ThSe2 (Pnma): theory against experiment

Volume: calculated: PBEsol 24.68 Å³/atom; PBE 25.79 Å³/atom; r²SCAN+SOC 25.78 Å³/atom; optB88-vdW 25.89 Å³/atom; r2SCAN 25.8 Å³/atom; r²SCAN+rVV10 25.45 Å³/atom; HSEsol 24.78 Å³/atom; rev-vdW-DF2 25.39 Å³/atom; SevenNet-0 (machine-learned potential) 25.75 Å³/atom | measured: 25.41 Å³/atom (diffraction)
Density: calculated: HSEsol 8.71 g/cm³; r2SCAN 8.367 g/cm³; r²SCAN+rVV10 8.48 g/cm³; PBE 8.37 g/cm³; rev-vdW-DF2 8.5 g/cm³ | measured: 8.5 g/cm³